Computed values

Within r2SCAN+D3(BJ), montroydite (HgO) in Pnma is found to have a calculated minimum direct band gap of 1.816 eV.

Within mBJ, defect chalcopyrite HgAl2Te4 (external pressure of 4 GPa) is found to have a calculated minimum direct band gap of 1.711 eV.

Within HSE06@PBE, rock-salt CaSe in Fm-3m, cubic is found to have a calculated minimum direct band gap of 4.171 eV. Experiment gives it a smallest direct gap of 4.9 eV (at an unstated temperature).

Within TPSS, MgSn5O6 in Pm (at 7.5 GPa) is found to have a calculated minimum direct band gap of 0.855 eV.

Mg2TiGeO6 in R3 was studied in PBEsol0, where its calculated minimum direct band gap equals 5.719 eV.

ordered AlP0.2As0.8 in R3m, rhombohedral was studied in HSE03, where its calculated minimum direct band gap equals 2.690 eV.

Al1 Ga2 N4 Sc1 in P3m1, trigonal (+2.4% equibiaxial strain in (0001)) was studied in DFT-PBE, where its calculated minimum direct band gap equals 2.123 eV.

Within HSE06@PBE, pyrite-type MgTe2 in Pa-3, cubic (+1.5% (111) biaxial strain, out-of-plane dimension fixed) is found to have a calculated minimum direct band gap of 1.853 eV.

Within HSE06@PBE, Ba2 Bi1 O6 Ta1 in Fm-3m, cubic (cell parameters taken from Pb2BiTaO6) is found to have a calculated minimum direct band gap of 3.634 eV. Measurements on Ba2 Bi1 O6 Ta1 (R-3) find a band gap of 3.2 eV (film, 40 nm, optical absorption).

S10 Sn4 Zr1 in P-3m1, trigonal (+0.8% equibiaxial strain in (0001)) was studied in DFT (LDA), where its calculated minimum direct band gap equals 1.327 eV.

Within HSE06@PBE, B1 N1 in Fmm2, orthorhombic (-2.4% equibiaxial strain in (010)) is found to have a calculated minimum direct band gap of 6.094 eV. As measured, B1 N1 (hexagonal layered, P63/mmc) has a smallest direct gap of 6.36 eV (film, 300 K, photocurrent excitation spectroscopy).

Within HSE06@PBE, Ga5AlP2As4 in R3 (at 2 GPa) is found to have a calculated minimum direct band gap of 1.726 eV.

Within DFT-PBE, cubic CsPbBr3 (shear strain of +1.8% between the [110] and [001] directions) is found to have a calculated minimum direct band gap of 1.691 eV.

ordered ZnS0.25Se0.75 in Cm, monoclinic was studied in HSE06@PBE, where its calculated minimum direct band gap equals 2.546 eV.

B1 Ga1 P2 in R3m, rhombohedral (-1% [0001] uniaxial strain) was studied in DFT-PBE, where its calculated minimum direct band gap equals 1.215 eV.

alpha-quartz SiO2 in P3221 (at 3 GPa) was studied in PBE0+D4, where its calculated minimum direct band gap equals 8.899 eV. In the lab, SiO2 (P42/mnm) at ambient pressure shows an optical gap of 8.75 eV (single crystal, 290 K, optical absorption threshold).

zinc-blende GeC in F-43m (+2% biaxial strain in the (001) plane) was studied in DFT-PBEsol, where its calculated minimum direct band gap equals 3.008 eV.

Li1 Sb1 Zn1 in P6_3mc, hexagonal (+2.4% [010] uniaxial strain) was studied in AM05+U, where its calculated minimum direct band gap equals 0.435 eV.

Within HSE06@PBE, Ca1 O6 Sr2 W1 in Fm-3m, cubic (external pressure of 8 GPa) is found to have a calculated minimum direct band gap of 4.819 eV. Measurements on Ca1 O6 Sr2 W1 (double perovskite, P21/c) at ambient pressure find a band gap of 3.51 eV (powder, optical gap quoted from earlier work).

Within DFT-PBEsol, Br1 I1 Pb1 in P3m1, trigonal is found to have a calculated minimum direct band gap of 2.280 eV.

Within GW (G0W0 from PBE), HfSiC2 in P3m1 (+0.75% shear strain between [1-100] and [0001]) is found to have a calculated minimum direct band gap of 1.618 eV.

A sheet of Ga5 In1 Te6 (under an in-plane biaxial strain of -2.4%) was studied in DFT-PBEsol, where its calculated minimum direct band gap equals 1.328 eV.

Within DFT-HSE06, CsCl-type BaS is found to have a calculated minimum direct band gap of 2.461 eV. When BaS (NaCl structure, Fm-3m) is measured, the smallest direct gap is 3.94 eV (2 K, at X).

As1 Mg1 Na1 in P4/nmm, tetragonal (-1% [100] uniaxial strain) was studied in GW (G0W0 from PBE), where its calculated minimum direct band gap equals 1.851 eV.